{"formula": "ordered Ga0.2Al0.8As0.8Sb0.2", "sg": "Cm, #8", "xc": "optPBE-vdW", "volume [Å³ per atom]": 25.1}
{"formula": "intermetallic U2Co2Al", "sg": "P4/mbm, #127", "xc": "r2SCAN", "volume [Å³ per atom]": 16.7}
{"formula": "V5PtC2 (vanadium platinum carbide)", "sg": "Immm, #71", "xc": "HSE06", "volume [Å³ per atom]": 11.3}
{"formula": "intermetallic Pt5PdCu6", "sg": "P2/m, #10", "xc": "r2SCAN", "volume [Å³ per atom]": 13.4}
{"formula": "intermetallic Zr4CoNi", "sg": "I422, #97", "xc": "EAM (force field)", "volume [Å³ per atom]": 18.0}
{"formula": "intermetallic Zr6AgGa", "sg": "Pm-3, #200", "xc": "BEEF-vdW", "volume [Å³ per atom]": 21.2}
{"formula": "Ag3AsSe4", "sg": "Pmn21, #31", "xc": "r2SCAN", "volume [Å³ per atom]": 25.3}
{"formula": "intermetallic Y2AlIr3", "sg": "R-3m, #166", "xc": "PBEsol", "volume [Å³ per atom]": 17.5}
{"formula": "SrScAs (strontium scandium arsenide)", "sg": "P4/nmm, #129", "xc": "r2SCAN", "volume [Å³ per atom]": 29.8}
{"formula": "intermetallic Au5Ag4Al", "sg": "P4/mmm, #123", "xc": "PET-MAD-S 1.6 (machine-learned potential)", "volume [Å³ per atom]": 17.3}
{"formula": "ordered CaMg5Al1.5Ga0.5", "sg": "C2, #5", "xc": "PET-OMat-S (machine-learned potential)", "volume [Å³ per atom]": 23.7}
{"formula": "intermetallic Ag3Sn", "sg": "P63/mmc, #194", "expt.": "Ag3Sn (Pmmn): volume = 18.49 Å³/atom (diffraction)", "xc": "WC", "volume [Å³ per atom]": 18.6}
{"formula": "Y4Bi2AsTe", "sg": "P2/m, #10", "xc": "HSE06", "volume [Å³ per atom]": 28.9}
{"formula": "MgBeSn2P4", "sg": "I-4", "xc": "mBEEF", "volume [Å³ per atom]": 22.3}
{"formula": "Ta3NbC (tantalum niobium carbide)", "sg": "C2/m, #12", "xc": "r2SCAN", "volume [Å³ per atom]": 15.6}
{"formula": "silver tetrachloroaurate (AgAuCl4)", "sg": "C2/c, #15", "expt.": "volume = 24.88 Å³/atom (diffraction)", "xc": "r2SCAN+D3(BJ)", "volume [Å³ per atom]": 24.3}